Formula; Space group; Case; Theory; Remark; Computed direct band gap [eV]; observed
Al1 As5 Ga6 P2; Cm; +1% strain along the [100] axis, no transverse cell relaxation; HSE06@PBE; doubtful: the k-mesh, or the interpolation on it, may be too coarse; 1.381; -
In2GaAlS6; P-6m2; -; HSE06@PBE; -; 1.036; -
Bi1 Sb1 Se2 Te1; R3m; -; GW (G₀W₀@PBEsol); doubtful: the gap is so narrow that the bands may be crossed or inverted; 0.072; Bi1 Sb1 Se2 Te1 (tetradymite solid solution, R-3m): band gap 0.3 eV (77 K, scanning tunneling spectroscopy)
Hf1 S4 Zr1; P-3m1; under uniaxial strain of -4.5% in the [1-100] direction; PBE+D3(BJ); -; 1.200; -
TaVO5; I4mm; -; LDA+U; -; 0.164; -
SiZr2TiO8; Pmm2; -; DFT-LDA; -; 2.283; -
B3 Ga1 N3 P1; Pmm2; under an applied pressure of 2 GPa; HSE06@PBE; -; 2.595; -
Hf1 O4 Zr1; Cmmm; sheared by +4.5% between the [100] and [010] axes; LDA (VWN); -; 3.487; -
Al1 Ga1 In2 O6; R3; -; HSE06@PBE; -; 3.984; -
Pt1 S7 Se1 Sn3; R3m; +1% strain along the [0001] axis, no transverse cell relaxation; HSE06@PBE; -; 1.522; -
Al3 As1 Sb2; P3m1; +3% (11-20) biaxial strain; r2SCAN meta-GGA; -; 0.376; -
Cs4HFCl2; Cmmm; -; WC; -; 3.890; -